Simulation summary

Compound  Space group  Case  Functional  Remark  Result  lab value
YSc₂InN₄  P4mm  +2.25% equibiaxial strain in (001)  PBE0  -  calculated energy band gap 2.21 eV  -
InGa3AsBi3  Amm2  -0.5% biaxial strain in the (001) plane  r2SCAN+rVV10  -  cell volume per atom 30.4 Å³ per atom  -
Cu₃Si₂  C2/m  -  PET-OMAD-S (machine-learned potential)  -  cell volume per atom 12.1 Å³ per atom  -
ordered Ta₀.₅Nb₀.₅W  Fm-3m  -  DFT-PBEsol  -  elastic constant C44 75.17 GPa; direction-averaged ωp 8.206 eV; orientation-averaged ρλ product 6.717 10⁻¹⁶ Ω m²; VRH Poisson's ratio 0.348; isotropic aggregate VP 4.819 km/s; aggregate shear-wave velocity VS 2.324 km/s  -
KCuSe  Cmcm  -  N12  doubtful: it includes the strain energy of another functional's geometry  E_form -0.60 eV per atom  -
TiAgSn  F-43m  at the lattice parameters of ScAgSn  PBEsol+SOC  -  density of states N(E) averaged over approximately EF ± 0.2 eV 1.431 states/eV per atom; largest atomic spin magnetic moment 0.622 μB; largest orbital moment magnitude on any atom 0.016 μB  -
GdSH  P63/mmc  -  MVS  -  calculated energy band gap 1.89 eV  -
Cd₂AlBiO₆  R3  -  r2SCAN+D4  -  me* 0.20 m_e  -
RbCdP  P6₃/mmc  at the lattice parameters of KCdP  DFT-r2SCAN  -  calculated smallest valence-to-conduction band gap at the same k-point 0.863 eV  -
CaB₂C₂  I4/mcm  -  DFT-PBEsol  -  cell volume per atom 10.4 Å³ per atom  -
ZrTi2S2Se4  P3m1  -  HSE06+D3(BJ)  -  lowest q = 0 optical phonon frequency ν_opt (minus sign if imaginary) 33.67 cm^-1  -
CaMgO₂  P4/nmm  -  DFT-HSE06  -  cell volume per atom 12.7 Å³ per atom  -
PtAlSi  F-43m  -  DFT-HSE06  -  calculated energy band gap 0.00 eV  -
Y₂ScAlS₆  R3  -  DFT-r2SCAN  -  calculated energy band gap 2.27 eV  -
Na₂LiFe₃O₆  C2/m  -  LAK  doubtful: it includes the strain energy of another functional's geometry  E_form -1.93 eV per atom  -
ordered Mg₀.₄Cd₀.₂Zn₀.₄S  I-4m2  -  PET-OMAD-S (machine-learned potential)  -  Hill shear modulus 22.05 GPa; Young's modulus (Voigt–Reuss–Hill average) 59.34 GPa; elastic constant C11 101.5 GPa; elastic constant C12 34.74 GPa; elastic constant C13 55.33 GPa; elastic constant C33 83.77 GPa  -
NiPdZn₂As₂  P-4m2  -  BEEF-vdW  -  lowest q = 0 optical phonon frequency ν_opt (minus sign if imaginary) 71.90 cm^-1  -
ordered Ga₀.₅Al₁.₅PBi  R3m  -0.75% equibiaxial strain in (0001)  SG4  -  lowest q = 0 optical phonon frequency ν_opt (minus sign if imaginary) 22.57 cm^-1  -
NaO3  P21  -1% uniaxial strain along [001]  DFT-PBEsol  -  cell volume per atom 13.4 Å³ per atom  unstrained NaO3 (Imm2): volume 13.33 Å³/atom (diffraction)
Na₂LiSb  F-43m  -  DFT-r2SCAN  -  cell volume per atom 23.0 Å³ per atom  -
beta-TiBr₃  P6₃/mcm  pressurized to 1 GPa  r2SCAN+rVV10  doubtful: the k-mesh, or the interpolation on it, may be too coarse  density of states N(E) averaged over approximately EF ± 0.2 eV 0.745 states/eV per atom; spin polarization near the Fermi level 58.00 %; largest atomic spin magnetic moment 0.135 μB  -
Ga₂AlN₃  P3m1  -  vdW-DF3-opt1  -  calculated smallest valence-to-conduction band gap at the same k-point 2.252 eV  Ga2AlN3 (alloy, P63mc): band gap 4.09 eV (film, photoluminescence peak)
SrNiF6  R-3m  -  vdW-DF2  -  E_form -2.71 eV per atom  -
Ti₃Pt₄  I4/mmm  -  DFT-r2SCAN  -  lowest q = 0 optical phonon frequency ν_opt (minus sign if imaginary) 62.83 cm^-1  -
Li₇Sb  P-6m2  -  DFT-r2SCAN  -  cell volume per atom 19.1 Å³ per atom  -
AlAsSiSe  P3m1  -  rev-vdW-DF2  without LO-TO splitting  ω_max(Γ) 483 cm^-1  -
CaCd₂In  Fm-3m  -  DFT-r2SCAN  -  E_form -0.30 eV per atom  -
Ti₆Si₂As  P-62m  -  PET-OMAD-S (machine-learned potential)  -  incompressibility 141 GPa  -
ordered LaCo₂Si₀.₅Ge₁.₅  Amm2  -  SevenNet-l3i5 (machine-learned potential)  -  E_form -0.66 eV per atom  -
InSiTe₃  P-31m  +2.4% equibiaxial strain in (0001)  r2SCAN+D3(BJ)  without LO-TO splitting  ω_max(Γ) 487 cm^-1  -
BaBePH  P3m1  -  DFT-PBEsol  -  E_form -0.73 eV per atom  -
Ti2Nb2Ru  R-3m  -  DFT-PBEsol  -  elastic constant C33 249.0 GPa; elastic constant C44 54.29 GPa; highest Γ-point phonon frequency of the simulation cell 272.3 cm^-1; VRH Poisson's ratio 0.370; isotropic aggregate VP 5.543 km/s; aggregate shear-wave velocity VS 2.519 km/s  -